When LiSrCuO2 in C2/c (no spin) is calculated with r2SCAN meta-GGA, the volume per atom is 13 Å³ per atom.

We ran r2SCAN+rVV10 on Lu2O4Sn in C2/c, No. 15 and found that its volume per atom is 15 Å³ per atom.

We ran r2SCAN meta-GGA on CuRu in P-3m1, No. 164 and found that its volume per atom is 13 Å³ per atom.

When NaBaP (P-62m) is measured, the volume is 28.37 Å³/atom (diffraction). When NaBaP in P63/mmc is calculated with r2SCAN meta-GGA, the volume per atom is 29 Å³ per atom.

When AuGaO5Si in C2/m, No. 12 is calculated with r2SCAN+rVV10, the volume per atom is 11 Å³ per atom.

We ran r2SCAN+U on NaCa6Ni3O12 in C2 and found that its volume per atom is 11 Å³ per atom.

When KNi2O4 in P21/m is calculated with r2SCANh, the volume per atom is 12 Å³ per atom.

When MoSe4 in P21, No. 4 is calculated with r2SCAN+rVV10, the volume per atom is 25 Å³ per atom.

When FeGa2Rh in Fm-3m, No. 225 is calculated with DFT (PBEsol), the volume per atom is 13 Å³ per atom.

We ran r2SCAN+rVV10 on MoO7Sn2 in P21, No. 4 and found that its volume per atom is 12 Å³ per atom.

When As2InRu in P3m1, No. 156 is calculated with r2SCAN+rVV10, the volume per atom is 19 Å³ per atom.

We ran r2SCAN+rVV10 on In7P5S3 in R3m, No. 160 and found that its volume per atom is 26 Å³ per atom.